formula	space group	case	measured	method	remark	result
FePt₅I₁₂	I4̄m2	-	-	r²SCAN+rVV10	-	modulus of rigidity (G) 8 GPa; Young's modulus 21 GPa
Ca₂Sc₂O₅	Pnma	-	-	r²SCAN+rVV10	-	crystal density 3.43 g/cc; energy relative to competing phases 97 meV per atom; E_coh per atom 6.57 eV atom⁻¹
MgSe (magnesium selenide)	P6₃/mmc	-	MgSe (phase not stated): formation enthalpy -272.9 kJ/mol	rev-vdW-DF2	-	heat of formation -1.24 eV atom⁻¹
Cs₂K₂MgIn₂As₄	Pban	-	-	r²SCAN+rVV10	-	atomic volume 31.5 A^3/atom
BaY₂Pd₃	Cmcm	-	-	r2SCAN	-	heat of formation -0.73 eV atom⁻¹
CsNb3Sb5	P6/mmm	-	-	r²SCAN+rVV10	-	crystal density 6.40 g/cc; energy relative to competing phases 46 meV per atom; E_coh per atom 4.27 eV atom⁻¹; N(E_F) 0.39 per eV per atom
HfW₃Cl₁₀	C2/m	-	-	HSE06	-	computed bandgap energy 4.00 eV
Ni₅Si	Cmmm	(131)-oriented surface	-	r2SCAN	-	vacuum work function 5.00 eV
Y9Co8Ga2Al5	Pm	-	-	r2SCAN	-	heat of formation -0.33 eV atom⁻¹
MgPt₉Au₄	Cmmm	(010)-oriented surface	-	r2SCAN	-	surface energy σ 1.13 J m⁻²
α-pentatantalum trisilicide	-	-	volume 15.76 Å³/atom (diffraction)	r2SCAN	-	atomic volume 15.8 A^3/atom
Ba5W4O15	P63/mmc	-	-	r2SCAN	-	modulus of rigidity (G) 54 GPa; Young's modulus 141 GPa
La₆SiTe₇	R3	-	-	r²SCAN+rVV10	-	computed bandgap energy 0.70 eV
Mn₃V₃O₈	P1	-	-	r2SCAN	-	heat of formation -2.35 eV atom⁻¹
MgTa₂O₆ (magnesium ditantalate)	Pbcn	-	MgTa2O6 (P42/mnm): bulk modulus 205.8 GPa (powder, high-pressure synchrotron X-ray diffraction)	r2SCAN	-	compression modulus 184 GPa
Ca3Sn2Te4	R-3m	-	-	r2SCAN	-	crystal density 4.55 g/cc; energy relative to competing phases 63 meV per atom; E_coh per atom 3.70 eV atom⁻¹
IrPtB₂	Pmma	-	-	r2SCAN	-	crystal density 13.77 g/cc; energy relative to competing phases 156 meV per atom; E_coh per atom 6.38 eV atom⁻¹; N(E_F) 0.24 per eV per atom
CsPd₂Se₂	I4/mmm	-	-	r2SCAN	-	atomic volume 26.1 A^3/atom
KY₂AuO₅	P4/mbm	-	-	r2SCAN	-	stabilisation energy of the self-trapped hole relative to the delocalised hole 0.49 eV; ε_STH − ε_VBM 1.29 eV
NbVO₅	Pnma	fluorine replacing oxygen	-	a hydrogen-like model (on r²SCAN's band mass)	a hydrogen-like estimate	HSE06-calculated depth ΔE of the deepest defect level from the closer of E_c and E_v 0.00 eV; HSE06 dopant donor ionization energy E_C − E_D 0.00 eV
Cs₂BeI₄	C2/m	-	-	HSE06	-	computed bandgap energy 4.56 eV
Ba₂₃HgSb₈(BO₃)₈	Cm	(001)-oriented surface	-	r2SCAN	-	surface energy σ 0.51 J m⁻²
Ca₄AlSi₃	Imm2	-	-	PBEsol	-	magnetic moment 0.00 μB/atom
Hg₂Zn₂Ti₉N₈	P3̄m1	-	-	r2SCAN	-	atomic volume 11.6 A^3/atom